First-principles data

## Au$_{3}$Pd$_{2}$In (P$\bar{6}$m2, no. 187)
PET-OMat-S (machine-learned potential) results
atomic volume: 17.8 Å3/atom

## L12 TiPt$_{3}$ (Pm$\bar{3}$m, no. 221)
PET-OMat-S (machine-learned potential) results
atomic volume: 15.3 Å3/atom
measured: volume = 14.80 Å³/atom (diffraction)

## CdZn3S3Se (P3m1)
GLLB-SC results
effective mass of electrons: 0.17 m_0

## Ti$_{4}$WCu$_{3}$ (P4/mmm, no. 123)
EAM (force field) results
bulk modulus B: 134 GPa

## Cd$_{2}$PtAg (P4/mmm, no. 123)
GGA-PBEsol results
average DOS within approximately ±0.2 eV of the Fermi level: 0.325 states/eV per atom
stiffness matrix element C11: 213.0 GPa
stiffness matrix element C12: 54.58 GPa
stiffness matrix element C13: 117.9 GPa
stiffness matrix element C33: 174.6 GPa
stiffness matrix element C44: 57.71 GPa

## half-Heusler ScRhTe
r2SCAN+SOC results
calculated energy band gap: 0.77 eV

## PbSn$_{2}$ZnSe$_{4}$ (Cm, no. 8)
GGA-PBEsol results
bulk modulus B: 32 GPa

## fluorite-type SrF$_{2}$
PET-OMAD-S (machine-learned potential) results
speed of sound (longitudinal, polycrystalline): 5.267 km/s
aggregate shear-wave velocity V$_{S}$: 2.848 km/s
Debye temperature Θ$_{D}$ from the average sound velocity: 376.3 K
measured: longitudinal speed of sound = 5.249 km/s (fluorite, 298 K, Hill average of single-crystal constants, ultrasonic pulse), transverse speed of sound = 2.845 km/s (300 K, Hill average of single-crystal elastic constants), Debye temperature = 380 K (from elastic constants, ultrasonic elastic constants at low temperature)

## orthorhombic SiS$_{2}$, +3% axial strain in the [100] direction
r2SCAN+D3(BJ) results
atomic volume: 24.4 Å3/atom
measured: unstrained SiS2 (Ibam): volume = 24.96 Å³/atom (diffraction)

## ordered CdAs$_{1.5}$P$_{0.5}$ (C2, no. 5)
GGA-PBEsol results
bulk modulus B: 47 GPa

## La$_{2}$Co$_{2}$Al (Immm, no. 71)
r²SCAN results
remark: without LO-TO splitting
highest optical phonon frequency at Γ: 323 1/cm

## SrAlZn$_{2}$Si$_{2}$ (P$\bar{3}$m1, no. 164)
GGA-PBEsol results
remark: doubtful
c-axis resistivity–mean free path product: 28.04 10⁻¹⁶ Ω m²

## Ga$_{3}$NPSb (P3m1, no. 156), at 6 GPa
MACE-MPA-0 (machine-learned potential) results
remark: doubtful: it relaxed to a cell whose proportions differ from the given one's by over 8%
atomic volume: 18.5 Å3/atom

## wurtzite InP (P6$_{3}$mc, no. 186), +1.5% axial strain in the [1$\bar{1}$00] direction
GGA-PBEsol results
calculated E$_{g}$ (direct): 0.554 eV
measured: InP (P63mc): band gap = 1.42 eV (nanostructure, 300 K, photoluminescence)

## Ba$_{2}$YAuO$_{6}$ (Fm$\bar{3}$m, no. 225)
r²SCAN results
remark: without LO-TO splitting
highest optical phonon frequency at Γ: 728 1/cm

## RhIn (P6$_{3}$/mmc, no. 194)
HSE results
calculated energy band gap: 0.00 eV

## Tl2Se (P-3m1)
r2SCAN+SOC results
average DOS within approximately ±0.2 eV of the Fermi level: 0.061 states/eV per atom

## La$_{4}$SiSeS$_{2}$ (P2/m, no. 10), at the lattice parameters of Y$_{4}$SiSeS$_{2}$
optB88-vdW results
average DOS within approximately ±0.2 eV of the Fermi level: 0.350 states/eV per atom

## La$_{2}$GaSe (R$\bar{3}$m, no. 166)
r²SCAN results
density ρ: 5.889 g/cc
average nearest-neighbor distance: 3.104 angstrom
unit cell dimension a: 4.251 angstrom
c lattice constant: 23.05 angstrom
Ga-site bond length averaged over the 6 nearest neighbours: 3.143 angstrom

## Sc$_{4}$Te$_{3}$SeS$_{3}$ (C2, no. 5)
r2SCAN+SOC results
atomic volume: 24.3 Å3/atom

## In$_{3}$AlP$_{2}$As$_{2}$ (Amm2, no. 38), +1% axial strain in the [001] direction
HSE results
remark: without LO-TO splitting
highest optical phonon frequency at Γ: 365 1/cm

## Cu2TlAlTe4 (I-42m)
PET-OMAD-S+D3(BJ) (machine-learned potential) results
polycrystalline shear modulus in the Voigt-Reuss-Hill approximation: 18.40 GPa
E$_{VRH}$: 49.67 GPa
stiffness matrix element C11: 70.21 GPa
stiffness matrix element C12: 47.78 GPa
stiffness matrix element C13: 48.09 GPa
stiffness matrix element C33: 67.73 GPa

## Au$_{2}$InGaO$_{4}$ (Pmma, no. 51)
GGA-PBEsol results
heat of formation: -1.09 eV atom⁻¹

## NaGaSnS$_{4}$ (I$\bar{4}$, no. 82)
GGA-PBEsol results
lowest q = 0 optical phonon frequency ν$_{opt}$ (minus sign if imaginary): 79.18 1/cm
mean electronic dielectric constant ε$_{∞}$: 5.116
direction-averaged n(0): 2.262
extraordinary minus ordinary refractive index: -0.004

## monoclinic Ga2S3 (Cc)
r²SCAN results
unit cell dimension a: 11.26 angstrom
cell length b: 6.457 angstrom
c lattice constant: 7.060 angstrom
density ρ: 3.561 g/cc
average nearest-neighbor distance: 2.247 angstrom
conventional unit cell angle β: 121.1 °
measured: a = 11.117, b = 6.404, c = 7.03 Å (powder, X-ray diffraction, on the paper's own axes), density = 3.7 g/cm³ (monoclinic, 298 K)

## LiZrPdGa (F$\bar{4}$3m, no. 216)
SCAN results
calculated energy band gap: 1.02 eV

## Cu2Al (I4/mmm)
vdW-DF3-opt2 results
lowest q = 0 optical phonon frequency ν$_{opt}$ (minus sign if imaginary): 189.6 1/cm

## PtCuAl$_{2}$ (P$\bar{6}$m2, no. 187)
r²SCAN results
atomic volume: 14.3 Å3/atom

## Mg4Zn4S7Se (P3m1)
r²SCAN results
direction-averaged hole mass m$_{h}$ (harmonic mean): 0.703 m_0

## AuGaSe$_{2}$ (C2, no. 5)
WC results
atomic volume: 23.2 Å3/atom

## Au$_{5}$AgZn (P4/mmm, no. 123)
GGA-PBEsol results
stiffness matrix element C33: 144.3 GPa
stiffness matrix element C44: 44.39 GPa
ν (Hill average): 0.419
speed of sound (longitudinal, polycrystalline): 3.276 km/s
aggregate shear-wave velocity V$_{S}$: 1.221 km/s
Debye temperature Θ$_{D}$ from the average sound velocity: 159.5 K

## ordered PbGe$_{0.25}$Sn$_{0.75}$ (P$\bar{4}$3m, no. 215)
r2SCAN+rVV10 results
atomic volume: 36.3 Å3/atom